Simulation summary

[PBEsol] Hf₂NbN₃(001) surface (Immm, orthorhombic), 14.2 Å thick film: mean nearest-neighbor separation = 2.187 Å, film thickness t from the outermost nuclear positions = 12.58 Å, shortest interatomic distance = 2.135 Å
[rev-vdW-DF2] In₂C₃N₆ (R3̄c, rhombohedral) (remark: doubtful: it includes the strain energy of another functional's geometry): formation energy = 0.00 eV per atom
[LDA] GaAlN₂(112̄0) surface (P3m1, trigonal), 9.5 Å thick film: ionisation energy = 6.12 eV
[PBE+D3(BJ)] HfSnS₄ (P3̄m1, trigonal), arsenic incorporated on the sulfur sublattice (next to 3 Hf), site fraction 1/16: a = 3.642 Å, unit cell dimension c = 11.34 Å, average distance from the dopant site to its 3 nearest neighbors = 2.680 Å, relative change in volume per atom = -1.464 %
[PBE] monoclinic BiSbO4 (C2/c): mean bond length at the Sb site for 6-fold coordination = 2.013 Å
[PW91] NaLi3H4 (Pm-3m): enthalpy of mixing ΔH_mix from the Fm3̄m end members LiH and NaH = 61.55 meV/atom
[r2SCAN+rVV10] scheelite-type PbWO4 (I41/a), Cl substituting for O, 1 in 16: M_tot per cell = 1 μ_B, largest on-site spin moment = 0.311 μ_B
[LDA] SnSi₄ (Cm, monoclinic), neutral vacancy on the tin sublattice (site 1 of 2), 30-atom simulation cell, Si-rich chemical potentials (remark: doubtful: it includes the strain energy of another functional's geometry): ΔE_f = 3.56 eV
[PBE] fluorite CdF₂ (Fm3̄m, cubic): cell volume per atom = 13.8 A^3/atom [observed: volume = 13.03 Å³/atom (diffraction)]
[PET-OMat-S (machine-learned potential)] ZrGe₂(010) surface (Cmcm, orthorhombic), 22.3 Å thick film: surface energy γ = 1.17 J/m²
[PBE] Ga₂Al₄SbPAs₄ (C222, orthorhombic) (remark: doubtful): static relative permittivity = 13.5
[PBEsol] NbVN₂ (P6̄, hexagonal), neutral antisite niobium on the vanadium sublattice (site 2 of 3), 36-atom supercell, elemental reference states: ΔE_f = 0.12 eV
[HSE06] Ga₂AlAs₃(112̄0) surface (P3m1, trigonal), 8.1 Å thick film: electron affinity χ = 3.79 eV
[PBE] Cu₂NF (P4̄m2, tetragonal) (remark: doubtful: the average over energy may be far from the value at the Fermi level itself, and can even change the other way): D(E) averaged from about 0.4 eV below to about 0.4 eV above E_F = 0.379 states/eV per atom
[PW91] Zr4CN (Cmmm): D(E) averaged from about 0.2 eV below to about 0.2 eV above E_F = 0.635 states/eV per atom
[PBEsol+D3(BJ)] rock-salt BaS(110) surface (Fm3̄m, cubic), 11.4 Å thick film: ionisation energy = 3.73 eV [observed: BaS (cubic, Fm-3m): ionisation energy = 4.9 eV (298 K, photoelectric threshold)]